| Crystal | Symmetry | Case | Method | Computed band gap [eV] | experiment |
|---|---|---|---|---|---|
| NbAs2 | C2/m | +1.5% biaxial strain in the (001) plane, other dimensions held | DFT-HSE06 | 0.00 | unstrained NbAs2 (C2/m): band gap = 0 eV (a metal, no gap) |